Computed values

When ZrPt2S6 (C2/m) is calculated with rev-vdW-DF2, the mean atomic volume is 19.8 Å³ per atom.
When Zn₄CuIr₃La₂ (P-4m2) is calculated with PET-OMat-S (machine-learned potential), the mean atomic volume is 18.8 Å³ per atom.
When NbCo2Sb (Fm-3m) is calculated with DFT-PBEsol, the mean atomic volume is 14.0 Å³ per atom.
When YGe₃ (Cmcm) (at a pressure of 4 GPa) is calculated with r2SCAN+D3(BJ)-ATM, the mean atomic volume is 19.5 Å³ per atom.
When Heusler AlCo₂Ti is calculated with TM, the mean atomic volume is 12.1 Å³ per atom.
We ran SevenNet-l3i5 (machine-learned potential) on NbSnAs (P4/nmm) and found that its mean atomic volume is 19.5 Å³ per atom.
When CaHfN2 (R-3m) (P2/m order) is calculated with DFT-PBEsol, the mean atomic volume is 12.7 Å³ per atom.
As measured, Rh2Pu (Fd-3m) has a volume of 17.49 Å³/atom (diffraction). We ran DFT-r2SCAN on cubic Laves phase Rh₂Pu and found that its mean atomic volume is 17.5 Å³ per atom.
We ran PET-OMat-S (machine-learned potential) on InPt₃Sc₄ (R-3m) and found that its mean atomic volume is 19.1 Å³ per atom.
We ran DFT-r2SCAN on AlTi₅ZrAs₂ (Amm2) and found that its mean atomic volume is 17.2 Å³ per atom.
We ran DFT-r2SCAN on A15 CoV₃ ((110)-plane biaxial strain: -1%) and found that its mean atomic volume is 12.1 Å³ per atom.
We ran DFT-PBEsol on La₆SbBi₅ (C2/m) (+0.75% strain applied along the [100] axis) and found that its mean atomic volume is 35.0 Å³ per atom.
Experiment gives TiSb (P63/mmc) a volume of 22.91 Å³/atom (diffraction). When TiSb (P213) is calculated with DFT-r2SCAN, the mean atomic volume is 19.6 Å³ per atom.
We ran DFT-r2SCAN on Al₂Pt₄MnCr (P4/mmm) (remark: not the ground state) and found that its mean atomic volume is 14.6 Å³ per atom.
When TiZr₂S₄Se₂ (P3m1) (+2% strain applied along the [11-20] axis) is calculated with SevenNet-l3i5+D3(BJ) (machine-learned potential), the mean atomic volume is 21.8 Å³ per atom.
We ran DFT-PBEsol on PbInLuCl₆ (P312) and found that its mean atomic volume is 31.8 Å³ per atom.
In experiments on AlRhU (P-62m), the volume is 18.79 Å³/atom (diffraction). We ran DFT-r2SCAN on AlRhU (P-62m) and found that its mean atomic volume is 18.7 Å³ per atom.
When AlNi2Cu5 (C2/m) (at 10 GPa) is calculated with EAM (force field), the mean atomic volume is 11.2 Å³ per atom.
We ran SevenNet-l3i5 (machine-learned potential) on TiTa (P4/nmm) ((100)-plane biaxial strain: +3%) and found that its mean atomic volume is 17.9 Å³ per atom.
When Sn₂InAg₉ (P-6m2) ((0001)-plane biaxial strain: -1.5%) is calculated with DFT-PBEsol, the mean atomic volume is 18.2 Å³ per atom.
When GaCu₂Ba (R-3m) is calculated with TM, the mean atomic volume is 21.9 Å³ per atom.
In the lab, unstrained Mn3Si (Fm-3m) shows a volume of 11.71 Å³/atom (diffraction). When Mn3Si (Fm-3m) (+0.5% biaxial strain in the (001) plane) is calculated with DFT-PBEsol (remark: doubtful), the mean atomic volume is 10.8 Å³ per atom.
In the lab, Na2Ge4O9 (P-3c1) shows a volume of 11.96 Å³/atom (295 K, diffraction). We ran HISS on Na2Ge4O9 (Pca21) and found that its mean atomic volume is 12.2 Å³ per atom.
When Hg2GaBi5 (Cm) is calculated with DFT-r2SCAN (remark: doubtful: it relaxed to a cell whose proportions differ from the given one's by over 8%), the mean atomic volume is 30.7 Å³ per atom.
Measurements on H4FeO2Cl2 (C2/m) find a volume of 12.57 Å³/atom (diffraction). We ran DFT-PBEsol on H₄FeO₂Cl₂ (C2/m) and found that its mean atomic volume is 11.8 Å³ per atom.
Experiment gives BI3 (P63/m) a volume of 38.48 Å³/atom (diffraction). We ran DFT (LDA) on boron triiodide (P6₃/m) and found that its mean atomic volume is 33.7 Å³ per atom.
We ran DFT-PBEsol on Ga2B3N5 (Cm) (+1.5% biaxial strain in the (010) plane) and found that its mean atomic volume is 8.0 Å³ per atom.
When In6PN2Sb3 (Cm) is calculated with N12, the mean atomic volume is 26.1 Å³ per atom.
When Sc3Rh4Zn (R-3m) is calculated with DFT-PBEsol, the mean atomic volume is 15.4 Å³ per atom.
When GaCoLuO₄ (Cm) is calculated with DFT-HSE06, the mean atomic volume is 12.0 Å³ per atom.
When GaZnRhIr (F-43m) is calculated with DFT-PBEsol, the mean atomic volume is 13.4 Å³ per atom.
When InW₃ (P4/mmm) is calculated with DFT-HSE06, the mean atomic volume is 17.1 Å³ per atom.